Crystal	Symmetry	Case	Theory	Remark	Result	measured
TaMo7Ga4C4	No. 187	middle one of the dopant pairs	HSE06	-	electronic density of states near the Fermi level (within about 0.4 eV) 0.444 states/eV per atom	-
Sc3RuAl3Sn2	No. 189	substitutional tungsten impurity at the scandium site (W_Sc), 1/9 substitution	rev-vdW-DF2	-	electronic density of states near the Fermi level (within about 0.4 eV) 0.372 states/eV per atom	-
FeCo4Al3	No. 123	-	PBEsol	-	electronic density of states near the Fermi level (within about 0.4 eV) 0.504 states/eV per atom; spin polarization near the Fermi level -5.80 %; largest on-site spin moment 2.810 Bohr magnetons	-
Zr2Co3Si5	No. 15	neutral antisite cobalt on the silicon sublattice (Co_Si) (site 2 of 3), simulation box of 40 atoms	PBEsol	-	electronic density of states near the Fermi level (within about 0.4 eV) 0.478 states/eV per atom; spin polarization near the Fermi level 0.19 %; net spin magnetization integrated over the cell 0.925 Bohr magnetons; largest on-site spin moment 0.304 Bohr magnetons	-
HfTaS2Se2	No. 8	substitutional bismuth impurity at the selenium site (Bi_Se) (next to 3 Ta), 1/12 substitution	optB88-vdW	-	electronic density of states near the Fermi level (within about 0.4 eV) 0.357 states/eV per atom	-
TiSn2TaSe8	No. 12	neutral antisite tin on the selenium sublattice (Sn_Se) (site 3 of 4), simulation box of 24 atoms	r2SCAN+D3(BJ)	-	electronic density of states near the Fermi level (within about 0.4 eV) 0.375 states/eV per atom	-
CrAg3Se4	No. 215	substitutional cadmium impurity at the silver site (Cd_Ag), doped with 16.7% cadmium	BEEF-vdW	-	electronic density of states near the Fermi level (within about 0.4 eV) 0.435 states/eV per atom; spin polarization near the Fermi level 48.16 %; net spin magnetization integrated over the cell 3.115 Bohr magnetons; largest on-site spin moment 2.050 Bohr magnetons	-
Ca2MgCu4	No. 140	-	WC	-	electronic density of states near the Fermi level (within about 0.4 eV) 0.456 states/eV per atom	-
Zr2CuAs4	No. 115	neutral antisite arsenic on the zirconium sublattice (As_Zr), simulation box of 28 atoms	PBEsol	-	electronic density of states near the Fermi level (within about 0.4 eV) 0.279 states/eV per atom	-
Y3NiIn3Si2	No. 157	neutral antisite yttrium on the indium sublattice (Y_In), simulation box of 27 atoms	r2SCAN	-	electronic density of states near the Fermi level (within about 0.4 eV) 0.460 states/eV per atom	-
Ca2Ni4Al3Ga	No. 21	-	r2SCAN-L	-	electronic density of states near the Fermi level (within about 0.4 eV) 0.573 states/eV per atom	-
La2ScPt4Al3	No. 115	neutral antisite scandium on the platinum sublattice (Sc_Pt) (site 1 of 3), simulation box of 30 atoms	r2SCAN	-	electronic density of states near the Fermi level (within about 0.4 eV) 0.705 states/eV per atom	-
Zr2NbMo3N6	No. 149	substitutional hafnium impurity at the zirconium site (Hf_Zr) (site 1 of 2), 1/6 substitution	MS0	-	electronic density of states near the Fermi level (within about 0.4 eV) 0.374 states/eV per atom	-
InB4Sb5	No. 8	substitutional silicon impurity at the boron site (Si_B) (site 2 of 2), 1/12 substitution	r2SCAN	-	electronic density of states near the Fermi level (within about 0.4 eV) 0.178 states/eV per atom	-
La2Au4Ga3Al	No. 21	substitutional palladium impurity at the gold site (Pd_Au) (site 2 of 3), 1/12 substitution	PBEsol	-	electronic density of states near the Fermi level (within about 0.4 eV) 0.524 states/eV per atom	-
Ti2Ni	No. 227	substitutional gallium impurity at the nickel site (Ga_Ni), 1/8 substitution	HISS	-	electronic density of states near the Fermi level (within about 0.4 eV) 0.409 states/eV per atom	-
HfZr7N8	No. 187	substitutional carbon impurity at the nitrogen site (C_N) (site 2 of 4), doped with 4.17% carbon	r2SCAN+SOC	-	electronic density of states near the Fermi level (within about 0.4 eV) 0.255 states/eV per atom	-
SrHfCu4Al2	No. 187	neutral strontium interstitial (Sr_i), simulation box of 32 atoms	r2SCAN	-	electronic density of states near the Fermi level (within about 0.4 eV) 0.400 states/eV per atom	-
L21 MnRh2Al	-	-	r2SCAN	-	electronic density of states near the Fermi level (within about 0.4 eV) 0.547 states/eV per atom; spin polarization near the Fermi level 61.15 %; largest on-site spin moment 3.737 Bohr magnetons	-
YPd4Ga8	No. 12	-	r2SCAN	-	electronic density of states near the Fermi level (within about 0.4 eV) 0.299 states/eV per atom	-
Cu2Zn3	Fdd2	neutral Zn vacancy (site 1 of 2), 30-atom cell	LDA	doubtful	electronic density of states near the Fermi level (within about 0.4 eV) 0.208 states/eV per atom	-
YPt6Ga	No. 123	neutral vacant platinum site (Va_Pt) (next to 2 Ga, 8 Pt and 2 Y), simulation box of 32 atoms	OFR2	-	electronic density of states near the Fermi level (within about 0.4 eV) 0.573 states/eV per atom	-
DyCu4In	F-43m	Ag substituting for In, 1 in 4	HSE06	doubtful: the cells may be in different spin or electronic states, so their differences needn't come from the stated change	electronic density of states near the Fermi level (within about 0.4 eV) 0.273 states/eV per atom; spin polarization near the Fermi level -5.89 %; net spin magnetization integrated over the cell 20.33 Bohr magnetons; largest on-site spin moment 5.043 Bohr magnetons	-
AuCu6In	No. 187	neutral vacant copper site (Va_Cu) (site 2 of 2), simulation box of 24 atoms	r2SCAN	-	electronic density of states near the Fermi level (within about 0.4 eV) 0.273 states/eV per atom	-
ScPdGe	P31m	As substituting for Ge (next to 6 Pd and 3 Sc), 1 in 9	OFR2	-	electronic density of states near the Fermi level (within about 0.4 eV) 0.539 states/eV per atom	-
Ti6Pt7Al16	No. 225	substitutional silicon impurity at the aluminum site (Si_Al) (13-fold site), 1/16 substitution	r2SCAN+SOC	-	electronic density of states near the Fermi level (within about 0.4 eV) 0.280 states/eV per atom	-
Zr3Co2In3	P31m	-	HSE12s	-	electronic density of states near the Fermi level (within about 0.4 eV) 0.269 states/eV per atom	-
MoAl12	Im-3	Ni substituting for Al, 8.33% Ni	HSE06	doubtful: this method may have relaxed the cell to another structure than the given one	electronic density of states near the Fermi level (within about 0.4 eV) 0.297 states/eV per atom	-
RuIrCuAl	No. 99	substitutional palladium impurity at the copper site (Pd_Cu), 1/8 substitution	r2SCAN-L	-	electronic density of states near the Fermi level (within about 0.4 eV) 0.717 states/eV per atom	-
TiNiCu4Al2	No. 47	neutral antisite nickel on the aluminum sublattice (Ni_Al) (next to 2 Al, 8 Cu and 2 Ti), simulation box of 32 atoms	PBEsol	-	electronic density of states near the Fermi level (within about 0.4 eV) 0.623 states/eV per atom	-
damiaoite (PtIn2)	-	substitutional silicon impurity at the platinum site (Si_Pt), doped with 12.5% silicon	vdW-DF3-opt1	-	electronic density of states near the Fermi level (within about 0.4 eV) 0.378 states/eV per atom	-
FeB	Cmcm	-	PBEsol	-	electronic density of states near the Fermi level (within about 0.4 eV) 0.786 states/eV per atom; spin polarization near the Fermi level -51.58 %; largest on-site spin moment 1.167 Bohr magnetons	FeB (Pnma): ordered moment = 1.1 μB (for Fe, 4 K, magnetisation)